At the r²SCAN, Reuss's bound at 300 K level, Al$_{16}$SiSb$_{15}$ (I$\bar{4}$3m, cubic) shows a B$_{R}$ (300 K, r2SCAN) of 54.8 GPa.
According to r²SCAN+rVV10, SnZnBaS$_{4}$ (Ama2, orthorhombic) has a volume of 26.6 Å^3/atom. When SnZnBaS4 (Fdd2) is measured, the volume is 26.78 Å³/atom (diffraction).
At the DFT-r2SCAN level, Ag (metallic silver) (Im$\bar{3}$m, cubic) shows a formation enthalpy of 0.03 eV atom⁻¹.
At the r²SCAN+U level, Mn$_{2}$AgLaSr$_{3}$O$_{9}$ (I4mm, tetragonal) shows a volume of 13.2 Å^3/atom.
At the DFT-r2SCAN level, Nb$_{8}$Ca$_{4}$Sr$_{2}$BaKO$_{24}$ (Pmmm, orthorhombic) shows a magnetic moment per atom of 0.00 μB/atom.
According to r²SCAN+rVV10, Mg2SeS (R-3m) has a volume of 18.9 Å^3/atom.
According to DFT-r2SCAN, ordered Ge$_{0.75}$Si$_{0.25}$O$_{2}$ (Cmmm, orthorhombic) (temperature: 300) has a highest principal lattice thermal conductivity (LTC) at 300 K from an r2SCAN phonon BTE calculation of 47.54 W/m-K, a direction-averaged phonon thermal conductivity of the isotopically pure crystal at 300 K from the Boltzmann transport equation with r2SCAN of 41.23 W/m-K, a proportion of heat-carrying phonon scattering due to four-phonon interactions in an r2SCAN BTE calculation at 300 K of 2.3 %, a mean free path above which phonons carry half of the heat at 300 K (Boltzmann transport, r²SCAN) of 72.0 nm, a r2SCAN phonon thermal conductivity in the a direction at 300 K from Boltzmann transport theory of 37.02 W/m-K and a lattice contribution to the thermal conductivity along b at 300 K (Boltzmann transport, r2SCAN meta-GGA) of 33.59 W/m-K.
According to r²SCAN+rVV10, a (100) slab of InMg$_{2}$SbTe$_{2}$ (Pmn2$_{1}$, orthorhombic) has a surface energy γ of 0.51 J m-2.